First-principles data

* Hf$_{2}$PbSi (Pmn2$_{1}$): PBE ΔE$_{f}$ -0.2 eV atom⁻¹
* ScLiF4 (R-3m): SevenNet-0 (machine-learned potential) ΔE$_{f}$ -3.5 eV atom⁻¹
* 2H-gallium arsenide, under biaxial strain of +2.4% in the (0001) plane: PBE+D3(BJ) (remark: without LO-TO splitting) highest optical phonon frequency at Γ 260 cm-1 [expt.: GaAs (P63mc): highest zone-centre phonon 267 cm⁻¹ (nanostructure, Raman scattering at room temperature)]
* HgZn$_{3}$S$_{2}$Se$_{2}$ (P3m1): Stillinger-Weber (force field) (remark: without LO-TO splitting) highest optical phonon frequency at Γ 450 cm-1